Simulation summary

formula  space group  case  functional  remark  result  experiment
ordered In0.5Ga0.5S  -  ultrathin sheet  PBEsol+D3  doubtful  valence band maximum below the vacuum level 6.50 eV  -
rhombohedral Sb  R-3m  -  PBEsol  -  atomic volume 29.8 Å3/atom  volume 29.96 Å³/atom (4 K, diffraction)